Calculated properties

r²SCAN+D3(BJ) predicts that WMo3S6Se2 [Pm] (-1% uniaxial strain along [010]) has an atomic volume of 18.4 Å3/atom.
r2SCAN gives matlockite-type SrFBr [P4/nmm, no. 129] (-1% uniaxial strain along [110]) an atomic volume of 22.0 Å3/atom.
MACE-MPA-0 (machine-learned potential) gives Ga2AlN3 [Cmc21, no. 36] (-2.4% biaxial strain in the (001) plane) an atomic volume of 10.9 Å3/atom.
MEAM (force field) predicts that L11 NiCu [R-3m, no. 166] (at 6 GPa) has an atomic volume of 11.0 Å3/atom.
PBEsol gives KBaZrNbO6 [F-43m, no. 216] (-0.8% biaxial strain in the (001) plane) an atomic volume of 13.5 Å3/atom.
As measured, Sr3BPO3 (P63/mmc) has a volume of 19.02 Å³/atom (diffraction). PBE predicts that Sr3BPO3 [P63/mmc, no. 194] has an atomic volume of 19.7 Å3/atom.
PBE predicts that SrCuSb [P63/mmc] (-2% uniaxial strain along [0001]) has an atomic volume of 26.3 Å3/atom.
PBE+D3(BJ) predicts that CuAu-I ordered In0.5Ga0.5As [P-4m2, no. 115] has an atomic volume of 25.7 Å3/atom.
Measurements on CdAl2S4 (I-4) find a volume of 22.82 Å³/atom (diffraction). PBEsol predicts that spinel cadmium thioaluminate [Fd-3m, no. 227] has an atomic volume of 19.3 Å3/atom.
PET-OMAD-S (machine-learned potential) predicts that GeSi13 [R3m, no. 160] (-1% biaxial strain in the (0001) plane) has an atomic volume of 19.9 Å3/atom.
PBE predicts that Ti2Nb3C2N3 [Amm2, no. 38] has an atomic volume of 10.8 Å3/atom.
Experiment gives unstrained GaBO3 (R-3c) a volume of 8.53 Å³/atom (100 K, diffraction). r2SCAN gives calcite-type gallium borate (+1% biaxial strain in the (10-10) plane) an atomic volume of 8.7 Å3/atom.
PET-OMat-S (machine-learned potential) gives CoCu [Cm] an atomic volume of 11.4 Å3/atom.
MACE-MPA-0 (machine-learned potential) predicts that Al4Sb3P [P-43m] (+1% uniaxial strain along [111]) has an atomic volume of 27.3 Å3/atom.
PBE gives Cu2TlSe2 [I4/mmm, no. 139] an atomic volume of 21.9 Å3/atom.
PET-OMAD-S (machine-learned potential) gives bismuth nickelate (BiNiO3) [R3c, no. 161] (-1% biaxial strain in the (0001) plane) an atomic volume of 11.0 Å3/atom.